First-principles data

Task: estimate the r²SCAN result for hexagonal LaZnSn in P-6m2.
Answer: electronic density of states at the Fermi level N(E_F) 0.62 per eV per atom

Q: What does r2SCAN+U give for cubic Cs3FeF6 in Fm-3m?
A: The crystal density is 4.44 g cm⁻³.

Task: estimate the r2SCAN+rVV10 result for Tl3CeSb2Se6 in C2/m.
Answer: splitting between the top valence band and the next same-spin band 0.74 eV and splitting between the highest spin-up and highest spin-down valence states 0.71 eV

Task: estimate the HSE result for monoclinic Rb3TcCl7 in Cm.
Answer: calculated band gap 3.2 eV

Task: estimate the r2SCAN+rVV10 result for tetragonal CsMg2Hg2As3 in P-4m2.
Answer: electron eff. mass (ab plane) 0.10 m0 and effective electron mass in the c direction 0.15 m0

Task: estimate the r²SCAN result for La4Pd9Al24 in P-1.
Answer: electron occupation of the 3p subshell per aluminum atom 2.1 and DOS-weighted average of E − E_F over occupied Al 3p states -3.37 eV

Task: estimate the r²SCAN result for rhombohedral Na4MnCr3Se8 in R-3m.
Answer: magnetic moment per atom 0.8 μ_B/atom

Q: What does r2SCAN+rVV10 give for monoclinic C10H11CrNO2 in P21/m?
A: The electron occupation of the 2p subshell per nitrogen atom is 2.8, the N 2p-band center vs. VBM (occupied states) is -5.67 eV, the electron occupation of the 1s subshell per hydrogen atom is 0.6, the H 1s-band center vs. VBM (occupied states) is -6.33 eV, the electron occupation of the 3d subshell per chromium atom is 5.1 and the Cr 3d-band center vs. VBM (occupied states) is -1.63 eV.

Task: estimate the r2SCAN+U shifted to the HSE06 gap result for triclinic Li5Mn3Cr2O10 in P-1.
Answer: static refractive index n(0) 2.17, high-frequency dielectric constant 4.72, RI at 589 nm 2.32, optical anisotropy Δn in the long-wavelength limit 0.158, birefringence at a wavelength of 589 nm 0.331 and constringence 7.1

Q: What does r2SCAN+rVV10 shifted to the HSE06 gap give for trigonal W3MoTe2Se6 in P3m1?
A: The ordinary refractive index at 589 nm is 4.56 and the refractive index for 589 nm light polarised parallel to the c-axis is 3.52.

Q: What does r2SCAN+rVV10 shifted to the HSE06 gap give for trigonal Cs3Rb2NaAs2 in P3m1?
A: The calculated blueshift of the absorption onset from the bandgap is 0.34 eV, the energy at which direct absorption first reaches 10 per micrometre is 1.54 eV, the direct contribution to the absorption coefficient at 589 nm is 37 per μm and the photovoltaic efficiency limit of a 0.5 μm film from direct optical transitions is 8.6 %.

Task: estimate the r²SCAN result for rhombohedral BaZnAl2 in R-3m.
Answer: formation enthalpy -0.2 eV/atom

Task: estimate the HSE result for LiCuGeF6 in P-31c.
Answer: calculated min. direct gap 2.57 eV and calculated band gap in the presence of spin-orbit coupling 2.54 eV

Q: What does r²SCAN give for Ni2TeSe in Amm2?
A: The hyperbolic window width is 0.00 eV and the interband ε_2 averaged over 800–2500 nm is 40.

Q: What does r²SCAN give for CsCl-type IrGa?
A: The V/N is 14 Å^3/atom.
Measurements on IrGa (Pm-3m) find a volume of 13.55 Å³/atom (diffraction).

Task: estimate the r²SCAN result for tetragonal Ca2AuZn3Ge4 in P-4m2.
Answer: Im ε_inter at ħω = 3 eV 18 and Im ε_inter at ħω = 5 eV 7.0

Q: What does r²SCAN give for cubic Au4InBi in F-43m?
A: The electronic density of states at the Fermi level N(E_F) is 0.32 per eV per atom.

Q: What does r2SCAN+U give for orthorhombic NiV2O6 in Amm2?
A: The splitting between the top valence band and the next same-spin band is 0.03 eV.

Q: What does GW (G₀W₀@r2SCAN) give for monoclinic SrZnB2O5 in C2?
A: The calculated min. direct gap is 7.23 eV, the VBM quasiparticle weight Z is 0.80, the quasi-particle pole strength at the conduction band bottom is 0.86, the calculated band gap in the presence of spin-orbit coupling is 6.69 eV and the calculated SOC-corrected minimum direct gap is 7.23 eV.

Q: What does r²SCAN give for orthorhombic Hf6Rh5Pd in Immm?
A: The Im ε_inter at ħω = 3 eV is 7.8 and the Im ε_inter at ħω = 5 eV is 13.

Task: estimate the r²SCAN result for YNiRhGe2 in P4/nmm.
Answer: R at λ = 450 nm 47 %, R at λ = 550 nm 49 %, R at λ = 633 nm 50 % and R at λ = 650 nm 53 %

Task: estimate the r2SCAN+U result for Li2CoP2O7 in C2/c.
Answer: zz component of the Li electric-field-gradient tensor in its principal axis system -0.066 ×10²¹ V/m², Li quadrupolar asymmetry parameter η_Q 0.94, magnitude of the Li quadrupole coupling constant 0.063 MHz, frequency of the uppermost Li NQR line 0.036 MHz, zz component of the Co electric-field-gradient tensor in its principal axis system 16.6 ×10²¹ V/m² and Co quadrupolar asymmetry parameter η_Q 0.06

Q: What does r²SCAN give for tetragonal CeTl2Sn in P4/mmm?
A: The average QTAIM atomic volume of Ce is 22.9 Å^3, the average QTAIM atomic volume of Tl is 28.5 Å^3 and the average QTAIM atomic volume of Sn is 30.5 Å^3.

Q: What does r²SCAN give for Ca2IrB10 in Pbam?
A: The average QTAIM charge of Ca is 1.52 e, the average QTAIM charge of Ir is -0.56 e and the average QTAIM charge of B is -0.25 e.